Computed values

Task: estimate the rev-vdW-DF2 result for the (100) face of CoPW (space group #62) (film thickness 11.6 Å).
Answer: workfunction 5.17 eV

Task: estimate the r2SCAN result for the (10-10) face of NiAl (nickel monoaluminide) (space group #166) (film thickness 3.9 Å).
Answer: workfunction 4.51 eV
In experiments on NiAl (Pm-3m), the work function is 4.8 eV (single crystal, (110) face).

Q: What does PBEsol give for the (110) surface of IrNiGeSi (space group Pmm2) (6.8 Å film)?
A: The workfunction is 4.75 eV.

Task: estimate the PBE result for the (001) face of Al (aluminium) (film thickness 12.1 Å).
Answer: workfunction 4.21 eV
Experimentally, it has a work function of 4.41 eV (fcc, (001) face).

Task: estimate the PBEsol result for the (001) face of In3Ru (space group #136) (film thickness 7.2 Å).
Answer: workfunction 4.23 eV

Task: estimate the BLYP result for a (001)-cut slab of CoFeNi (slab thickness of about 12 Å, indexed in the ordered cell, Fe atoms nearest the surface replaced with Pd).
Answer: workfunction 4.67 eV

Task: estimate the PBE result for the (100) face of GeNiPdSi (space group #31) (film thickness 6.8 Å).
Answer: workfunction 4.48 eV

Task: estimate the PBE result for the (110) face of HfN2Ti (space group #123) (film thickness 4.4 Å).
Answer: workfunction 2.64 eV

Q: What does LDA give for a (10-10)-cut slab of Ti (titanium) (roughly 13 angstroms thick)?
A: The workfunction is 3.86 eV.

Q: What does vdW-DF2 give for the (010) surface of C54 TiGe2 (space group Fddd) (8.5 Å film)?
A: The workfunction is 4.46 eV.

Q: What does HSE06 give for the (10-11) surface of trigonal Te (space group P3121) (11.6 Å film)?
A: The workfunction is 5.35 eV.
Measurements on Te (A8, P3121) find a work function of 4.76 eV (photoelectric).

Task: estimate the PBEsol result for the (11-20) face of L11 CoPt (film thickness 5.3 Å).
Answer: workfunction 4.98 eV

Q: What does r²SCAN+rVV10 give for the (100) face of CNNb2 (space group #12) (film thickness 13.4 Å)?
A: The workfunction is 3.50 eV.

Q: What does PBEsol give for the (100) surface of Fe4Co (space group C2/m) (5.7 Å film)?
A: The workfunction is 4.20 eV.

Q: What does PBE give for the (001) face of C54 titanium disilicide (film thickness 4.3 Å)?
A: The workfunction is 3.97 eV.
Experiment gives TiSi2 (Fddd) a work function of 4 eV (approximate mid-value of reported values).

Task: estimate the PBE result for the (110) face of AlMoTi2 (space group #225) (film thickness 8.9 Å).
Answer: workfunction 4.39 eV